Calculated properties

Crystal, Symmetry, Functional, Remark, Formation energy from the elements [eV/atom], expt.
Pd2Si, P4/nmm, optB86b-vdW, -, -0.61, Pd2Si (P-62m): formation enthalpy -240 kJ/mol (298 K)
SrGaH5, "P21, No. 4", DFT (LDA), -, -0.43, -
Mo2Al, "I4/mmm, No. 139", DFT (LDA), -, -0.17, -
ordered Zn0.5Cd0.5Se0.5Te0.25S0.25, "P1, No. 1", DFT-PBEsol, -, -0.57, -
Zr4NiCu, "I422, No. 97", DFT-HSE06, -, -0.15, -
Cs2TlInBr4, "P2/m, No. 10", PET-OMat-S (machine-learned potential), -, -1.40, -
Rb2Cs2ThO4, C2/m, DFT-r2SCAN, -, -2.19, -
ordered Hf0.25Zr0.75Au2, "Immm, No. 71", rVV10, doubtful: it includes the strain energy of another functional's geometry, -0.55, -
spinel MgIn2O4, "Fd-3m, No. 227", DFT-r2SCAN, -, -2.13, -
Co2Si, "P-62m, No. 189", revTPSS, doubtful: it includes the strain energy of another functional's geometry, -0.41, Co2Si (Pnma): formation enthalpy -117.2 kJ/mol (298 K)
YScAu4, "C2/m, No. 12", PET-OMat-S (machine-learned potential), -, -0.85, -
TiNbZr4Zn6, "I4/mmm, No. 139", r2SCAN+rVV10, -, -0.24, -
LaNi2PO, Cmcm, DFT-r2SCAN, -, -1.59, -
Mg2TeF2, "I4/mmm, No. 139", DFT-HSE06, doubtful: it includes the strain energy of another functional's geometry, -2.35, -
NbIrIn, "P-62m, No. 189", PET-OMat-S (machine-learned potential), -, -0.24, -
MgGeTe2, "P63mc, No. 186", rVV10, -, -0.37, -
Pd4CuIn, "P3m1, No. 156", SevenNet-0 (machine-learned potential), -, -0.02, -
KBaI3, "Cmcm, No. 63", PET-OMat-S (machine-learned potential), -, -1.78, -
SrPdBr6, "R-3, No. 148", DFT-PBEsol, -, -1.04, -
VIrO4, "Cmmm, No. 65", DFT-r2SCAN, -, -1.76, -
PtCuAl2, I-4m2, DFT-PBEsol, -, -0.61, -
ordered MgAu2Se1.5S2.5, "P1, No. 1", DFT (LDA), doubtful: it includes the strain energy of another functional's geometry, -0.47, -
Ba2SrS3, "P-3m1, No. 164", DFT-PBEsol, -, -2.15, -
BaCaS4, P2/c, r2SCAN+rVV10, -, -1.66, -
CeAu2Cd, Fm-3m, rev-vdW-DF2, doubtful: it includes the strain energy of another functional's geometry, -0.58, -
rock-salt SrO, -, r2SCAN+D3(BJ), -, -3.05, "formation enthalpy -592 kJ/mol (298 K, Kubaschewski thermochemical tables)"
Cu2Co2PtNi, P4/mmm, DFT-r2SCAN, -, 0.06, -
Sc2MoSi5, "I4mm, No. 107", PET-OMat-S (machine-learned potential), -, -0.26, -
La3AlO, "P4/mmm, No. 123", DFT-r2SCAN, -, -1.33, -
CaAuLi, "Imm2, No. 44", DFT-PBEsol, -, -0.51, -
HfTi2Cu2NiAl3, "Amm2, No. 38", DFT-HSE06, -, -0.43, -
BeCd4STe4, "Imm2, No. 44", SCAN, doubtful: it includes the strain energy of another functional's geometry, -0.47, -